Calculated properties

GGA-PBEsol run on Al₄NiPt₂Ru (space group No. 65) finished: Debye characteristic temperature from elastic data = 379.6 K
r²SCAN run on Ca₂Sr₂SiGeO₈ (space group No. 5) finished: me* = 0.44 m_e
OFR2 run on BiZnTi (space group No. 139) (remark: doubtful: it includes the strain energy of another functional's geometry) finished: E_form = -0.2 eV per atom
PET-OMat-S (machine-learned potential) run on Mg₃Si₂ (space group No. 127) finished: bulk modulus K = 60 GPa
r²SCAN run on MgSr₂BaO (space group No. 123) finished: V/N = 32 Å3/atom
PET-MAD-S 1.6 (machine-learned potential) run on V2GaC (space group P63/mmc) finished: V/N = 12 Å3/atom
PBEsol+SOC run on AuInTe2 (space group I-42d) finished: bulk modulus K = 50 GPa
rMGGAC run on AgYSe₂ (space group No. 156) finished: directionally averaged hole effective mass (harmonic mean) = 0.835 m_e
HSE run on Al₂Mo₃Nb₃C₄ (space group No. 156) finished: calculated band gap = 0.0 eV
HISS run on MgCd4Se2Te3 (space group R3m) finished: V/N = 32 Å3/atom
GGA-PBEsol run on RbCs₃S₂ (space group No. 115), P = 0.5 GPa finished: lowest ω_opt(Γ) (< 0 if imaginary) = 41.09 1/cm
HSE run on GaRhRuZr (space group No. 216) finished: bulk modulus K = 212 GPa
HSE run on M-TaYO₄ finished: calculated band gap = 5.7 eV [experiment: optical gap = 5.0 eV (single crystal, absorption edge from Tauc plots of polarized transmittance)]
r²SCAN run on Na₄Fr₄TeSe₃ (space group No. 107) finished: total (electronic + ionic) dielectric constant = 9
r2SCANh run on Al₃In₂Sb₅ (space group No. 160) finished: calculated band gap = 1.4 eV
SevenNet-0 (machine-learned potential) run on PbLaRbF₆ (space group No. 143) finished: E_form = -3.2 eV per atom
LDA+SOC run on Pd₂Ti (space group No. 139), -3% [001] uniaxial strain finished: electronic density of states near the Fermi level (within about 0.2 eV) = 0.718 states/eV per atom, average vF = 3.097 10⁵ m/s
GGA-PBEsol run on Ag₄BaSb₂ (space group No. 166), keeping the SrAg₄Sb₂ lattice finished: average nearest-neighbor distance = 2.850 angstrom, average Ba-site bond length (14 nearest neighbors) = 3.554 angstrom
r²SCAN run on Sn₂Cu₂Mg (space group No. 12) finished: bulk modulus K = 70 GPa
rev-vdW-DF2 run on ScGeTe₃ (space group No. 162) finished: E_form = -0.6 eV per atom
HISS run on Al₂YSc₂N₅ (space group No. 160), biaxial ε∥ = -1.5%, (0001) plane finished: V/N = 10 Å3/atom
PBEsol+DMFT run on MoPt (space group Pmma), -2.4% biaxial strain in the (010) plane finished: largest lasting magnetic moment of any d shell in the paramagnetic regime = 0.099 μB, largest instantaneous d-shell moment m_inst = 1.751 μB, quasi-particle mass in units of the bare band mass = 1.080
r²SCAN run on AuCsO₂ (space group No. 12) (remark: doubtful: two programs disagree under PBEsol) finished: me* = 1.55 m_e
LDA (VWN) run on Al₃AgTi₂ (space group No. 65) finished: electronic density of states near the Fermi level (within about 0.2 eV) = 0.550 states/eV per atom
r²SCAN run on LiSrCuCl6 (space group P312) finished: magnetic moment per atom = 0.2 μ_B/atom
PET-OMAD-S (machine-learned potential) run on Cd₄As₃P₅ (space group No. 3) finished: bulk modulus K = 46 GPa
TPSS run on Ti2RuB2 (space group P4/mbm) finished: E_form = -0.9 eV per atom
GGA-PBEsol run on LaSeCl (space group F-43m) (remark: doubtful) finished: me* = 0.96 m_e
HSE run on MgCd3SeTe3 (space group R3m), +2.4% shear strain between [11-20] and [0001] finished: lowest ω_opt(Γ) (< 0 if imaginary) = 25.23 1/cm
r²SCAN run on PdBaTe₂ (space group No. 119) finished: V/N = 31 Å3/atom
r²SCAN run on Cs2PbCl2At2 (space group I4/mmm), +2% uniaxial strain along [110], other dimensions held (remark: without LO-TO splitting) finished: top zone-centre optical mode = 97 1/cm
HSE run on NbHfTi₂C₄ (space group No. 99) finished: E_form = -0.9 eV per atom